First-principles data

Compound  Symmetry  System  experiment  Functional  Remark  Result
PbSnSeTe  P4/mmm  -3% biaxial strain in the (001) plane  -  PBEsol  -  lattice constant a 4.272 Å; lattice constant c 6.215 Å; density 7.795 g/cm³; mean distance to the nearest neighbour 3.021 Å; shortest distance from Sn to its first shell of neighbours 3.021 Å; longest distance from Sn to its first shell of neighbours 3.107 Å
PbSiC2  P3m1, no. 156  -1% biaxial strain in the (0001) plane  -  PBEsol  -  theoretical band gap 0.7 eV
Y2ScInN4  R3m, no. 160  -  -  PBEsol  -  static dielectric constant 53
Hf3Si3N8  P-6, no. 174  -  -  PBE  -  density 6.279 g/cm³; mean distance to the nearest neighbour 1.843 Å; lattice constant c 3.176 Å
Pd6GeSi2  P-6, no. 174  -  -  r2SCAN  -  lattice constant a 6.553 Å; lattice constant c 3.503 Å; density 9.782 g/cm³; mean distance to the nearest neighbour 2.483 Å; shortest distance from Pd to its first shell of neighbours 2.436 Å; longest distance from Pd to its first shell of neighbours 2.950 Å
LuY2O4Cl  P4/mmm, no. 123  at 9 GPa  -  HSE06@PBE  -  theoretical band gap 2.8 eV
Ga4Al2P3As3  Pm, no. 6  -  -  PBE  doubtful  electron effective mass 0.13 electron masses
ordered ZnS0.875Se0.125  Pm, no. 6  -1.5% uniaxial strain along [010]  -  PBE  -  lattice constant a 6.744 Å; lattice constant b 3.814 Å; lattice constant c 12.73 Å; density 4.190 g/cm³; mean distance to the nearest neighbour 2.359 Å; shortest distance from S to its first shell of neighbours 2.338 Å
Ge-IV  -  +1.5% biaxial strain in the (110) plane  -  PBEsol  -  density of states within about 0.2 eV of the Fermi level 0.203 states/eV per atom; energy relative to the unstrained cell 3.804 meV/atom; mean in-plane stress, positive in tension 1.915 GPa
Na5H7Se4O18  P-1, no. 2  -1.2% biaxial strain in the (010) plane  -  PET-OMat-S+D3(BJ) (machine-learned potential)  -  energy relative to the unstrained cell 0.776 meV/atom; mean in-plane stress, positive in tension -0.869 GPa
Sr2NCl  R-3m, no. 166  -  volume = 22.81 Å³/atom (diffraction)  PET-MAD-S 1.6 (machine-learned potential)  -  volume 23 Å³ per atom
Hf3Nb2N5  R-3m  +1% uniaxial strain along [1-100]  -  r2SCAN  -  density of states within about 0.2 eV of the Fermi level 0.344 states/eV per atom; energy relative to the unstrained cell 1.285 meV/atom; uniaxial stress, positive in tension 3.544 GPa
GeSiCSn  Pmm2, no. 25  at 10 GPa  -  rSCAN  -  theoretical band gap 0.0 eV
HfCrN2  Imm2, no. 44  -  -  PBE  -  volume 11 Å³ per atom
Zr3Ge3N8  R3, no. 146  +2% biaxial strain in the (0001) plane  -  r2SCAN  -  lattice constant a 9.693 Å; lattice constant c 6.803 Å; density 5.433 g/cm³; mean distance to the nearest neighbour 1.895 Å; shortest distance from Zr to its first shell of neighbours 2.010 Å; longest distance from Zr to its first shell of neighbours 2.180 Å
RuO4  C2/c, no. 15  +0.75% biaxial strain in the (100) plane  -  r2SCAN+D3(BJ)  -  longest distance from Ru to its first shell of neighbours 1.689 Å; strain normal to the (100) plane -0.450 %
In5GaN6  P3m1  -3% uniaxial strain along [11-20]  -  r2SCAN  -  energy relative to the unstrained cell 7.543 meV/atom; uniaxial stress, positive in tension -5.315 GPa
A-La2O3  -  -2.4% biaxial strain in the (0001) plane  unstrained La2O3 (Ia-3): volume = 18.62 Å³/atom (diffraction)  PBE  -  volume 17 Å³ per atom
NaBiSn2O6  P4mm, no. 99  -  -  mBJ  -  electron effective mass 0.32 electron masses
ordered Mg0.25Zn0.75O  R3m, no. 160  +1% uniaxial strain along [1-100]  -  PBEsol  -  hole mass (harmonic mean over directions) 0.561 m_e; energy relative to the unstrained cell 0.389 meV/atom; uniaxial stress, positive in tension 1.167 GPa
V2MnCoBi2  R3m, no. 160  -  -  r2SCAN  -  bulk modulus 146 GPa
WCrO6  Amm2  -  -  rev-vdW-DF2  -  lattice constant a 7.128 Å; lattice constant b 5.490 Å; lattice constant c 5.552 Å; density 5.072 g/cm³; mean distance to the nearest neighbour 1.721 Å
AlB7N8  P-6m2, no. 187  -  -  r2SCAN+D3(BJ)  -  theoretical smallest direct gap 3.320 eV
rock-salt ScAs  -  +1% biaxial strain in the (001) plane  -  LDA  -  lowest optical phonon at the zone centre (negative if imaginary) 243.5 cm⁻¹
SnTi2S6  P-3m1, no. 164  -  -  PBE+D3(BJ)  -  lowest optical phonon at the zone centre (negative if imaginary) 27.64 cm⁻¹
TaWMo2C4  P-6m2, no. 187  -3% uniaxial strain along [1-100]  -  PBEsol  -  lattice constant a 3.543 Å; lattice constant c 8.592 Å; density 10.48 g/cm³; mean distance to the nearest neighbour 2.062 Å; shortest distance from Mo to its first shell of neighbours 2.059 Å; longest distance from Mo to its first shell of neighbours 2.168 Å
tetragonal HfO2  -  at 5 GPa  HfO2 (phase not stated): band gap = 6.0 eV (gate dielectric)  GW (G0W0@PBE)  -  theoretical band gap 6.1 eV
InGaNAs  Pmm2, no. 25  -1% biaxial strain in the (100) plane  -  PBEsol  -  lattice constant a 3.585 Å; lattice constant b 3.815 Å; lattice constant c 5.399 Å; density 6.150 g/cm³; mean distance to the nearest neighbour 2.174 Å; shortest distance from N to its first shell of neighbours 2.046 Å
MgNb3  Pm-3n, no. 223  -  -  r2SCAN  -  density of states within about 0.2 eV of the Fermi level 1.299 states/eV per atom
ordered Hf0.5Ti0.5O2  Pmc21, no. 26  +1.5% biaxial strain in the (100) plane  -  AM05  -  hole mass (harmonic mean over directions) 2.836 m_e; energy relative to the unstrained cell 4.246 meV/atom; mean in-plane stress, positive in tension 2.827 GPa
Cu2InGaO4  P-3m1, no. 164  -  -  PBEsol  doubtful  static dielectric constant 10
Cs4MnPd3F12  R-3m  -  -  PBE+U  -  lattice constant a 6.343 Å; lattice constant c 31.98 Å